Computed values

Compound; Space group; Case; Functional; Remark; Result; measured
In5P2As2Sb; Cm; Mg substituting for In (next to 2 As and 2 P), 1 in 15; DFT-LDA; doubtful: it includes the strain energy of another functional's geometry; ΔE_sub -0.17 eV; -
MgCa5; P4/mmm, No. 123; neutral O_i, supercell of 24 atoms; GGA-PBEsol; -; electronic DOS in a window of about ±0.4 eV centered on the Fermi energy 1.072 states/eV per atom; -
TiFe2Ga; Fm-3m; (110) surface, 8.1 Å film; DFT-LDA; -; calculated energy band gap 0.00 eV; -
CaCs2ClI3(010) surface; Immm, No. 71; 9.1 Å slab; SG4; doubtful: it includes the strain energy of another functional's geometry; E_surf 0.12 J m-2; -
tetragonal GeP; I4mm; (110) surface, 7.5 Å film; GGA-PBEsol; -; electron work function 4.63 eV; -
Nb2TaC3; C2/m, No. 12; neutral Va_Nb (site 1 of 3), supercell of 36 atoms; r²SCAN; -; "mean outward NN displacement Δr around the defect 0.035 angstrom; maximum displacement of a host atom from its unrelaxed position 0.119 angstrom"; -
InAg2La5; I4/mcm, No. 140; neutral La_i, 32-atom host supercell, chemical potentials taken from the elemental phases; GGA-PBEsol; -; formation energy 0.82 eV; -
VNbHf2N4; Cm, No. 8; -; r²SCAN; -; shortest interatomic distance 2.088 angstrom; -
beta-MoMgO4; C2/m, No. 12; -; HISS; -; "calculated largest gap near EF 6.118 eV; calculated E_LUMO − E_HOMO 6.118 eV"; band gap 4.97 eV (single crystal, optical absorption edge)
SrRbCl3(001) surface; Pnma, No. 62; 15.2 Å slab; r2SCAN+SOC; doubtful: it includes the strain energy of another functional's geometry; E_surf 0.29 J m-2; -
In4P2AsSb; P-4m2, No. 115; neutral As_P, 32-atom host supercell, chemical potentials taken from the elemental phases; GGA-PBEsol; -; formation energy -0.02 eV; -
Ta2ZnO6; P4_2/mnm, No. 136; C_O (site 1 of 2), x_C = 4.17%; DD-r2SCANH; -; "calculated largest gap near EF 2.741 eV; calculated E_LUMO − E_HOMO 2.741 eV; net magnetic moment of the simulation cell (spin only) 2 μB; maximum local spin moment 1.063 μB"; undoped Ta2ZnO6 (Pbcn): band gap 4.36 eV
ZnCd4STe2Se2; C2, No. 5; -; PET-MAD-S 1.6 (machine-learned potential); -; "speed of sound (shear waves, polycrystal) 1.744 km/s; Debye temperature from elastic constants 189.4 K"; -
Ba2OTe; P4/nmm; Br substituting for O, 1 in 8; SevenNet-0 (machine-learned potential); -; ΔE_sub 1.76 eV; -
Mn2TaGe; Fm-3m, No. 225; -; DFT-LDA; -; total magnetic moment per atom 0.24 μ_B/atom; -
AuScMg; P-62m, No. 189; Zn_Au (next to 3 Mg and 6 Sc), substitution level 1/9; r²SCAN; -; "lattice parameter a 7.398 angstrom; lattice parameter c 3.807 angstrom; mean dopant-site bond length (CN = 9) 2.906 angstrom; change in average atomic volume -0.062 %"; -
B7P4AsSb2; Cm, No. 8; neutral Li_i, 42-atom host supercell, chemical potentials taken from the elemental phases; BLYP; doubtful: it includes the strain energy of another functional's geometry; formation energy 1.81 eV; -
HgCoC4N4Se4; I-4; B substituting for C, 12.5% B; HSE; doubtful: it relaxed to a cell whose proportions differ from the given one's by over 8%; "calculated largest gap near EF 1.917 eV; calculated E_LUMO − E_HOMO 1.203 eV; net magnetic moment of the simulation cell (spin only) 7 μB; maximum local spin moment 2.670 μB"; -
Cs4Cl3Br; I4/mmm, No. 139; -; r²SCAN; -; V/N 44.5 A^3/atom; -
Zn3Hg2S4Se(010) surface; Cm, No. 8; 7.9 Å slab; HSE; -; electron affinity 4.02 eV; -
Zn4SSe2Te; Amm2; neutral Zn vacancy (next to 2 Se and 2 Te), 32-atom cell, from the pure elements; GGA-PBEsol; -; formation energy 2.11 eV; -
VPbAsO6(11-20) surface; P312, No. 149; 10.0 Å slab; HSE; -; calculated energy band gap 2.88 eV; -
Zn4MgS3Te2; R3m, No. 160; -; GGA-PBEsol; -; bulk elastic modulus 58 GPa; -
CoI2O6; P2_1, No. 4; -; r²SCAN; -; maximum local spin moment 2.632 μB; -